InLiO (C2/m)
functional: PBE+D3
density of states N(E) averaged over approximately E<sub>F</sub> ± 0.4 eV: 0.172 states/eV per atom

ordered Sn<sub>0.3</sub>Si<sub>0.7</sub> (I-4m2), +1.5% [001] uniaxial strain
functional: r2SCAN meta-GGA
lattice parameter a: 4.040 Å
lattice parameter c: 29.58 Å
D<sub>calc</sub>: 3.802 g/cc
mean nearest-neighbor separation: 2.474 Å
shortest Si–neighbor distance in the first coordination shell: 2.407 Å
distance from Si to its farthest first-shell neighbor: 2.567 Å

AgAlSSe (R3m), (0001) in-plane biaxial strain of +3%
functional: DFT (PBE)
remark: without LO-TO splitting
highest phonon wavenumber at q = 0 (without LO–TO splitting): 493 cm⁻¹

LiAlNi<sub>4</sub>Se<sub>8</sub> (F-43m)
functional: revPBE
volume per atom: 20.0 Å³ per atom

vacancy-ordered double perovskite cesium hexachlorotitanate, 6 GPa
functional: PET-OMat-S (machine-learned potential)
volume per atom: 24.8 Å³ per atom
experimental value: Cs2TiCl6 (Fm-3m) at ambient pressure: volume 29.64 Å³/atom (diffraction)

beta-quartz silicon dioxide, -1% [0001] uniaxial strain
functional: r2SCAN meta-GGA
E<sub>strained</sub> − E<sub>unstrained</sub>: 0.487 meV per atom
uniaxial stress (tension positive): -1.033 GPa

Ba2CoMoO6 (Fm-3m), +2% biaxial strain in the (001) plane
functional: DFT-LDA
magnetic moment per atom: 0.30 μB per atom

MgNiTi2O6 (R3), +2% biaxial strain in the (0001) plane
functional: DFT (PBEsol)
magnetic moment per atom: 0.20 μB per atom

boron nitride (P-6m2), 0.5 GPa
functional: rev-vdW-DF2
lattice parameter a: 2.509 Å
lattice parameter c: 6.396 Å
D<sub>calc</sub>: 2.363 g/cc
mean nearest-neighbor separation: 1.449 Å
shortest B–neighbor distance in the first coordination shell: 1.449 Å
distance from B to its farthest first-shell neighbor: 1.449 Å
experimental value: BN (phase not stated) at ambient pressure: density 2.25 g/cm³ (300 K); BN (α-BN, graphite type, P-6m2) at ambient pressure: a = 2.504, c = 6.674 Å

Li<sub>2</sub>SbNbO<sub>6</sub> (R3)
functional: revPBE
remark: doubtful: it includes the strain energy of another functional's geometry
formation energy: -1.96 eV atom⁻¹

PtNiAl<sub>2</sub> (P4/mmm), sheared by +2.25% between the [010] and [001] axes
functional: DFT (PBEsol)
density of states N(E) averaged over approximately E<sub>F</sub> ± 0.2 eV: 0.381 states/eV per atom
Fermi velocity averaged over the Fermi surface: 7.569 10⁵ m/s
E<sub>strained</sub> − E<sub>unstrained</sub>: 2.189 meV per atom
shear component of the stress tensor: 2.387 GPa

MoV<sub>2</sub>NbC<sub>4</sub> (Pmm2), 5 GPa
functional: DFT (PBEsol)
density of states N(E) averaged over approximately E<sub>F</sub> ± 0.2 eV: 0.780 states/eV per atom

hafnium germanate (P-4m2)
functional: DFT (PBE)
remark: doubtful
reciprocal of the direction-averaged inverse hole effective mass: 1.687 m_0

KNaFeF4 (I4mm), +2% uniaxial strain along [001], other dimensions held
functional: SevenNet-l3i5+D3(BJ) (machine-learned potential)
E<sub>strained</sub> − E<sub>unstrained</sub>: 1.610 meV per atom
uniaxial stress (tension positive): 1.639 GPa

FeMn (Pm-3m)
functional: CHGNet 0.3.0 (machine-learned potential)
volume per atom: 10.9 Å³ per atom

Sb4Ga3AlN8 (P3m1)
functional: PET-OMat-S (machine-learned potential)
formation energy: 0.01 eV atom⁻¹

W<sub>2</sub>MoO<sub>9</sub> (P4/mmm), 8 GPa
functional: r2SCAN meta-GGA
volume per atom: 13.3 Å³ per atom

NiZnTe<sub>3</sub>O<sub>8</sub> (C2)
functional: r2SCAN meta-GGA
magnetic moment per atom: 0.00 μB per atom

Hf<sub>3</sub>SiO<sub>8</sub> (Immm), (100) in-plane biaxial strain of -0.75%
functional: r2SCAN meta-GGA
distance from Si to its farthest first-shell neighbor: 1.898 Å
strain perpendicular to the (100) plane: 0.447 %

Li<sub>6</sub>CS (P-6m2)
functional: SCAN
formation energy: -0.37 eV atom⁻¹

B2 ruthenium aluminide, (111) in-plane biaxial strain of +0.75%
functional: DFT (PBEsol)
density of states N(E) averaged over approximately E<sub>F</sub> ± 0.2 eV: 0.790 states/eV per atom
Fermi velocity averaged over the Fermi surface: 5.594 10⁵ m/s
E<sub>strained</sub> − E<sub>unstrained</sub>: 1.962 meV per atom
average of the two in-plane principal stresses (tension taken as positive): 3.285 GPa

Heusler Ni<sub>2</sub>MgSn
functional: DFT (PBE)
density of states N(E) averaged over approximately E<sub>F</sub> ± 0.2 eV: 0.490 states/eV per atom
Fermi velocity averaged over the Fermi surface: 6.588 10⁵ m/s
Hill-averaged shear modulus G<sub>H</sub>: 41.43 GPa
VRH Young's modulus: 110.0 GPa
single-crystal elastic constant C11: 131.6 GPa
single-crystal elastic constant C12: 93.95 GPa

chromium mononitride (P-6m2)
functional: DFT (PBEsol)
density of states N(E) averaged over approximately E<sub>F</sub> ± 0.2 eV: 0.698 states/eV per atom
Fermi velocity averaged over the Fermi surface: 3.342 10⁵ m/s

Al<sub>6</sub>P<sub>5</sub>As (P3m1)
functional: DFT (PBE)
reciprocal of the direction-averaged inverse hole effective mass: 0.386 m_0

Hf2ZrSiO8 (Pmm2)
functional: GW (G₀W₀@PBE)
computed lowest direct bandgap: 3.106 eV

GeC (P3m1), -4.5% biaxial strain in the (0001) plane
functional: GFN1-xTB (tight binding)
remark: without LO-TO splitting
highest phonon wavenumber at q = 0 (without LO–TO splitting): 718 cm⁻¹

HfGeSiN<sub>4</sub> (Cm)
functional: DFT (PBEsol)
reciprocal of the direction-averaged inverse hole effective mass: 0.663 m_0

Zr2O3S (Pmm2), +2% biaxial strain in the (001) plane
functional: DFT (PBE)
distance from S to its farthest first-shell neighbor: 2.776 Å
strain perpendicular to the (001) plane: -2.616 %

CdSn<sub>2</sub>O<sub>3</sub> (C2/m), +2.4% [010] uniaxial strain
functional: DFT (PBE)
electron band mass: 0.45 m_0

Sn3Si2GeO12 (P2)
functional: DFT (PBE)
lattice parameter a: 5.889 Å
b-axis length: 5.371 Å
lattice parameter c: 8.572 Å
D<sub>calc</sub>: 4.181 g/cc
mean nearest-neighbor separation: 1.752 Å
conventional unit cell angle β: 97.44 °

TiSe2, sheet
functional: r2SCAN meta-GGA
work function φ: 5.39 eV

Cs2PdC2 (P-3m1)
functional: DFT (PBEsol)
frequency of the lowest Γ-point optical mode (negative values denote imaginary frequencies): 26.75 cm⁻¹
mean clamped-ion dielectric constant: 5.392
directionally averaged long-wavelength refractive index: 2.322